Formula	Symmetry	Case	Theory	Remark	Result	experimental value
C15 Fe$_{2}$Lu	Fd$\bar{3}$m	spin polarisation off	GGA-PBE	-	cell parameter a 7.035 angstrom; ρ$_{calc}$ 10.94 g cm⁻³; average nearest-neighbor distance 2.630 angstrom	Fe2Lu (C15 Cu2Mg type, Fd-3m): a = 7.222 Å
AlB7N8	P-6m2	at 1 GPa	r²SCAN+D3(BJ)	-	cell parameter a 2.599 angstrom; c lattice constant 26.11 angstrom; ρ$_{calc}$ 2.334 g cm⁻³; average nearest-neighbor distance 1.501 angstrom; shortest center-to-vertex distance in the Al coordination polyhedron 1.501 angstrom; longest Al–X distance (X = first-shell neighbor) 1.501 angstrom	-
MnTe	P6$_{3}$/mmc	-	DFT-LDA	-	cell parameter a 3.973 angstrom; c lattice constant 5.096 angstrom; ρ$_{calc}$ 8.704 g cm⁻³; average nearest-neighbor distance 2.586 angstrom	MnTe (hexagonal, P63/mmc): density = 6 g/cm³ (298 K)
Al$_{9}$Mn$_{3}$La$_{2}$	Cmcm	-	GGA-PBE	-	cell parameter a 13.24 angstrom; b 7.776 angstrom; c lattice constant 9.838 angstrom	-
orthorhombic NiGe	Pnma	-	GGA-PBEsol	-	cell parameter a 5.298 angstrom; b 3.460 angstrom; c lattice constant 5.726 angstrom; ρ$_{calc}$ 8.312 g cm⁻³; average nearest-neighbor distance 2.324 angstrom	a = 5.381, b = 3.428, c = 5.811 Å (on the paper's own axes)
TiSiO$_{4}$	Cmmm	-2% biaxial strain parallel to (001)	GGA-PBE	-	cell parameter a 6.170 angstrom; b 6.233 angstrom; c lattice constant 2.840 angstrom; ρ$_{calc}$ 4.255 g cm⁻³; average nearest-neighbor distance 1.821 angstrom; shortest center-to-vertex distance in the O coordination polyhedron 1.783 angstrom	-
InFeCsF$_{6}$	Imma	-	PBE+U	-	cell parameter a 7.557 angstrom; b 7.964 angstrom; c lattice constant 11.10 angstrom	-
Sc$_{3}$Y$_{2}$N$_{5}$	R$\bar{3}$m	-	GGA-PBE	-	cell parameter a 3.309 angstrom; c lattice constant 40.49 angstrom; ρ$_{calc}$ 4.965 g cm⁻³; average nearest-neighbor distance 2.330 angstrom; shortest center-to-vertex distance in the N coordination polyhedron 2.301 angstrom; longest N–X distance (X = first-shell neighbor) 2.397 angstrom	-
PbCdF4	R-3m	-	GGA-PBE	-	cell parameter a 4.084 angstrom; c lattice constant 19.68 angstrom; ρ$_{calc}$ 6.933 g cm⁻³; average nearest-neighbor distance 2.408 angstrom	-
WTaS$_{2}$Se$_{2}$	P3m1	+2.4% biaxial strain parallel to (0001)	r²SCAN+D3(BJ)	-	cell parameter a 3.389 angstrom; c lattice constant 12.53 angstrom; ρ$_{calc}$ 7.817 g cm⁻³; average nearest-neighbor distance 2.497 angstrom; shortest center-to-vertex distance in the W coordination polyhedron 2.448 angstrom; longest W–X distance (X = first-shell neighbor) 2.559 angstrom	-
GeSiN$_{2}$O	Cm	under uniaxial strain of +1.5% in the [100] direction	GGA-PBEsol	-	cell parameter a 5.731 angstrom; b 9.104 angstrom; c lattice constant 5.002 angstrom; ρ$_{calc}$ 3.684 g cm⁻³; average nearest-neighbor distance 1.722 angstrom; shortest center-to-vertex distance in the N coordination polyhedron 1.724 angstrom	-
SnNiMnO$_{4}$	Imma	-	PBE+U	-	cell parameter a 6.266 angstrom; b 12.53 angstrom; c lattice constant 8.808 angstrom	-
GaCuO$_{2}$	R3m	-	GGA-PBEsol	-	cell parameter a 3.247 angstrom; c lattice constant 15.55 angstrom; ρ$_{calc}$ 5.799 g cm⁻³; average nearest-neighbor distance 1.900 angstrom	GaCuO2 (R-3m): density = 6.034 g/cm³ (X-ray)
KCsAs$_{2}$F$_{12}$	P$\bar{1}$	-	GGA-PBEsol	-	cell parameter a 5.080 angstrom; b 5.085 angstrom; c lattice constant 10.31 angstrom; ρ$_{calc}$ 3.535 g cm⁻³; average nearest-neighbor distance 1.909 angstrom	-
WO$_{2}$	-	freestanding sheet	GGA-PBEsol	-	cell parameter a 2.807 angstrom; average nearest-neighbor distance 2.032 angstrom; z$_{max}$ − z$_{min}$ of the atomic positions 2.451 angstrom	-
LiTiZr2	Pmm2	at 6 GPa	GGA-PBEsol	-	cell parameter a 2.836 angstrom; b 4.753 angstrom; c lattice constant 5.429 angstrom; ρ$_{calc}$ 5.383 g cm⁻³; average nearest-neighbor distance 2.836 angstrom; average distance from the Ti site to its 12 nearest neighbors 2.955 angstrom	-
Co$_{8}$Zr$_{6}$Be$_{15}$	Fm$\bar{3}$m	-	GGA-PBE	-	cell parameter a 10.99 angstrom	a = 11.1 Å (G phase, Mg6Cu16Si7 type)
Hf4CN3	Pmmm	at 3 GPa	GGA-PBEsol	-	cell parameter a 3.195 angstrom; b 4.506 angstrom; c lattice constant 12.77 angstrom; ρ$_{calc}$ 13.87 g cm⁻³; average nearest-neighbor distance 2.246 angstrom; average distance from the Hf site to its 6 nearest neighbors 2.257 angstrom	-
GaLuO$_{3}$	P6$_{3}$/mmc	-0.8% biaxial strain parallel to (11$\bar{2}$0)	GGA-PBE	-	cell parameter a 3.444 angstrom; c lattice constant 11.63 angstrom; ρ$_{calc}$ 8.073 g cm⁻³; average nearest-neighbor distance 1.994 angstrom; shortest center-to-vertex distance in the Lu coordination polyhedron 2.219 angstrom; longest Lu–X distance (X = first-shell neighbor) 2.231 angstrom	unstrained GaLuO3 (phase not stated): density = 8.8 g/cm³
Ir$_{2}$Mn$_{5}$Mg	Amm2	-	GGA-PBE	doubtful	cell parameter a 4.307 angstrom; b 5.305 angstrom; c lattice constant 9.341 angstrom; ρ$_{calc}$ 10.63 g cm⁻³; average nearest-neighbor distance 2.588 angstrom	-
SiAsCl	Ima2	pressure: 1.5 GPa	PBE+D3(BJ)	-	cell parameter a 5.650 angstrom; b 9.094 angstrom; c lattice constant 5.634 angstrom; ρ$_{calc}$ 3.176 g cm⁻³; average nearest-neighbor distance 2.290 angstrom; shortest center-to-vertex distance in the Cl coordination polyhedron 2.346 angstrom	-
Al$_{4}$As$_{3}$PO$_{16}$	I$\bar{4}$	under uniaxial strain of -3% in the [001] direction	GGA-PBE	-	cell parameter a 7.359 angstrom; c lattice constant 14.75 angstrom; ρ$_{calc}$ 2.577 g cm⁻³; average nearest-neighbor distance 1.679 angstrom; shortest center-to-vertex distance in the Al coordination polyhedron 1.755 angstrom; longest Al–X distance (X = first-shell neighbor) 1.766 angstrom	-
GaAlSc$_{2}$N$_{4}$	P3m1	-	GGA-PBEsol	-	cell parameter a 3.343 angstrom; c lattice constant 31.06 angstrom; ρ$_{calc}$ 4.021 g cm⁻³; average nearest-neighbor distance 1.962 angstrom	-
Pt$_{2}$TiSe$_{6}$	P$\bar{3}$m1	-2.4% biaxial strain parallel to (0001)	PBE+D3(BJ)	-	cell parameter a 3.598 angstrom; c lattice constant 16.12 angstrom; ρ$_{calc}$ 8.375 g cm⁻³; average nearest-neighbor distance 2.517 angstrom; shortest center-to-vertex distance in the Ti coordination polyhedron 2.568 angstrom; longest Ti–X distance (X = first-shell neighbor) 2.568 angstrom	-
Sr2Eu3Ge10	P-3m1	-	PBE+U	-	cell parameter a 4.172 angstrom; c lattice constant 25.37 angstrom	-
CdSiSbCl	P3m1	-	rev-vdW-DF2	-	cell parameter a 4.239 angstrom; c lattice constant 14.70 angstrom; ρ$_{calc}$ 4.323 g cm⁻³; average nearest-neighbor distance 2.616 angstrom	-
TiMoPt2Ni2	C2/m	+1% biaxial strain in the (001) plane	GGA-PBE	-	cell parameter a 8.877 angstrom; b 2.788 angstrom; c lattice constant 7.501 angstrom; ρ$_{calc}$ 12.70 g cm⁻³; average nearest-neighbor distance 2.638 angstrom; shortest center-to-vertex distance in the Ti coordination polyhedron 2.704 angstrom	-
AlHgO$_{2}$	R$\bar{3}$m	pressure: 2 GPa	GGA-PBEsol	-	cell parameter a 2.870 angstrom; c lattice constant 19.17 angstrom; ρ$_{calc}$ 9.454 g cm⁻³; average nearest-neighbor distance 2.133 angstrom; shortest center-to-vertex distance in the Al coordination polyhedron 1.918 angstrom; longest Al–X distance (X = first-shell neighbor) 1.918 angstrom	-
Mn2PtGa	Pmmm	+1% uniaxial strain along [010]	GGA-PBEsol	-	cell parameter a 2.740 angstrom; b 3.793 angstrom; c lattice constant 5.229 angstrom; ρ$_{calc}$ 11.45 g cm⁻³; average nearest-neighbor distance 2.611 angstrom; shortest center-to-vertex distance in the Mn coordination polyhedron 2.608 angstrom	-
FeMo$_{2}$B$_{2}$	Pmc2$_{1}$	-	GGA-PBE	-	cell parameter a 3.154 angstrom; b 5.779 angstrom; c lattice constant 5.752 angstrom	-
MoZrK$_{2}$S$_{6}$	P4/mmm	pressure: 6 GPa	GGA-PBE	-	cell parameter a 4.806 angstrom; c lattice constant 9.554 angstrom; ρ$_{calc}$ 3.445 g cm⁻³; average nearest-neighbor distance 2.565 angstrom; first-shell ⟨d⟩ at the S site 2.381 angstrom	-
TiWO$_{4}$	Cmmm	+2% biaxial strain parallel to (010)	GGA-PBEsol	-	cell parameter a 6.763 angstrom; b 6.800 angstrom; c lattice constant 2.897 angstrom; ρ$_{calc}$ 7.370 g cm⁻³; average nearest-neighbor distance 1.991 angstrom; shortest center-to-vertex distance in the O coordination polyhedron 1.991 angstrom	-